{"compound": "ordered In0.5Sc0.5N", "space_group": "P3m1", "system": "uniaxial [1-100] strain of +2%", "method": "PBE", "remark": "doubtful", "hole mass (harmonic mean over directions) [m_e]": 0.613}
{"compound": "HfTi2TaSi8", "space_group": "Pm", "method": "PBEsol", "formation energy [eV per atom]": -0.59}
{"compound": "ordered In0.8Al0.2P0.6Sb0.4", "space_group": "Cm", "method": "PW91", "remark": "doubtful: it includes the strain energy of another functional's geometry", "formation energy [eV per atom]": -0.20}
{"compound": "CoNi3Si8", "space_group": "C2/m", "system": "[010], [100] shear strain component = +2.4%", "method": "PBE", "calculated band gap [eV]": 0.00}
{"compound": "ordered Co2Hf0.5Zr0.5Si2", "space_group": "C2/m", "system": "ε_biax = -2.4% in the (001) plane", "method": "PBE", "density of states within about 0.2 eV of the Fermi level [states/eV per atom]": 0.557, "energy relative to the unstrained cell [meV/atom]": 17.91, "mean in-plane stress, positive in tension [GPa]": -9.189}
{"compound": "AlVGe2", "space_group": "R3m", "method": "PBEsol", "calculated band gap [eV]": 0.00}
{"compound": "6H-silicon carbide", "measured": "SiC (cubic, F-43m): smallest direct gap = 6.0 eV (300 K)", "method": "PBEsol+D3(BJ)", "calculated smallest direct gap [eV]": 3.027}
{"compound": "ordered Ba0.5Ca0.5ZrO3", "space_group": "P4/mmm", "method": "r²SCAN+D3(BJ)", "energy relative to the Imm2 structure [meV/atom]": 56.96}
{"compound": "ordered Ge0.5Si0.5O2", "space_group": "I-4", "method": "optB88-vdW", "shear modulus (Hill average) [GPa]": 22.93, "Young's modulus (Hill average) [GPa]": 56.65, "elastic constant C11 [GPa]": 66.98, "elastic constant C12 [GPa]": -2.27, "elastic constant C13 [GPa]": 37.18}
{"compound": "WSSe", "system": "sheet", "method": "rSCAN", "remark": "doubtful", "ionization potential [eV]": 5.34}
{"compound": "Co4B3", "space_group": "C2/c", "system": "+0.5% uniaxial strain along [100]", "method": "PET-OMat-S (machine-learned potential)", "energy relative to the unstrained cell [meV/atom]": 0.211, "uniaxial stress, positive in tension [GPa]": 1.631}
{"compound": "FeCoPtNi", "space_group": "Pmmm", "method": "LDA", "density of states within about 0.2 eV of the Fermi level [states/eV per atom]": 0.794, "mean Fermi velocity [10⁵ m/s]": 3.485, "spin polarisation near the Fermi level [%]": -33.73, "largest spin moment on one atom [μB]": 2.737}
{"compound": "SnPtSe4", "space_group": "P-3m1", "system": "uniaxial [11-20] strain of +1.5%", "method": "PBE+D3(BJ)", "volume [Å³ per atom]": 22.6}
{"compound": "MnAsS", "space_group": "Pnma", "method": "WC", "remark": "not the ground state", "volume [Å³ per atom]": 19.8}
{"compound": "ordered MgS0.5Se0.5", "space_group": "P3m1", "system": "P = 4 GPa", "method": "PET-OMat-S (machine-learned potential)", "volume [Å³ per atom]": 23.2}
{"compound": "divanadium carbide", "space_group": "Fd-3m", "measured": "V2C (Pbcn): volume = 10.99 Å³/atom (diffraction)", "method": "LDA", "volume [Å³ per atom]": 10.5}
{"compound": "TiMoAlC", "space_group": "P-3m1", "system": "+3% biaxial (0001) strain at constant perpendicular cell length", "method": "PBEsol", "remark": "without LO-TO splitting", "highest zone-center phonon frequency [cm⁻¹]": 616}
{"compound": "Mg6CdFeO8", "space_group": "P4/mmm", "system": "+0.5% biaxial strain in the (001) plane", "method": "PBE", "strain normal to the (001) plane [%]": -0.430}
{"compound": "Sb4Ga3BN8", "space_group": "Pm", "method": "HSE06@PBE", "calculated band gap [eV]": 1.32}
{"compound": "Nb3RuCN2", "space_group": "I4mm", "method": "rVV10", "density of states within about 0.2 eV of the Fermi level [states/eV per atom]": 0.602}
{"compound": "ordered FeSn0.25Ge1.75", "space_group": "Amm2", "method": "PBE", "remark": "doubtful: it includes the strain energy of another functional's geometry", "formation energy [eV per atom]": -0.03}
{"compound": "rock-salt cadmium telluride", "space_group": "Fm-3m", "measured": "CdTe (F-43m): highest zone-centre phonon = 141 cm⁻¹ (Raman scattering)", "method": "r2SCAN", "remark": "without LO-TO splitting", "highest zone-center phonon frequency [cm⁻¹]": 71}
{"compound": "ordered CuFeP0.5As0.5", "space_group": "P4mm", "method": "PET-OMat-S (machine-learned potential)", "elastic constant C11 [GPa]": 117.2, "elastic constant C12 [GPa]": 130.5, "elastic constant C13 [GPa]": 87.98, "elastic constant C33 [GPa]": 217.0, "elastic constant C44 [GPa]": 37.17}
{"compound": "Mn2NiAuSb2", "space_group": "R3m", "method": "PBEsol", "lattice constant a [Å]": 4.281, "lattice constant c [Å]": 21.33, "density [g/cm³]": 8.961, "mean distance to the nearest neighbour [Å]": 2.550, "shortest distance from Mn to its first shell of neighbours [Å]": 2.474, "longest distance from Mn to its first shell of neighbours [Å]": 2.989}
{"compound": "RuCoNi2", "space_group": "R3m", "method": "r²SCAN+rVV10", "net magnetic moment [μB per atom]": 0.69}
{"compound": "kesterite Cu2ZnSnSe4", "space_group": "I-4", "system": "at 2 GPa", "measured": "Cu2ZnSnSe4 (I-42m) at ambient pressure: volume = 22.93 Å³/atom (diffraction)", "method": "MACE-MPA-0 (machine-learned potential)", "volume [Å³ per atom]": 23.2}
{"compound": "Ba3Zr2Te7", "space_group": "I4/mmm", "method": "LDA", "remark": "doubtful: it includes the strain energy of another functional's geometry", "formation energy [eV per atom]": -1.21}
{"compound": "ordered Ga0.5Al0.5As0.5Sb0.5", "space_group": "R3m", "method": "PBE", "lattice constant a [Å]": 4.245, "lattice constant c [Å]": 20.76, "density [g/cm³]": 4.511, "mean distance to the nearest neighbour [Å]": 2.545}
{"compound": "rock-salt LiBr", "space_group": "Fm-3m", "measured": "band gap = 7.95 eV (NaCl structure)", "method": "PBE", "calculated smallest direct gap [eV]": 4.907}
{"compound": "α-gallium oxide", "space_group": "R-3c", "system": "ε_biax = -0.5% in the (11-20) plane", "method": "GFN1-xTB (tight binding)", "energy relative to the unstrained cell [meV/atom]": 0.345, "mean in-plane stress, positive in tension [GPa]": -1.088}
{"compound": "SnHfSi2O8", "space_group": "Cmmm", "method": "MACE-MPA-0 (machine-learned potential)", "formation energy [eV per atom]": -2.64}
{"compound": "ordered Sn0.5Si0.5O2", "space_group": "R-3m", "system": "P = 4 GPa", "method": "HSE06@PBE", "calculated band gap [eV]": 5.05}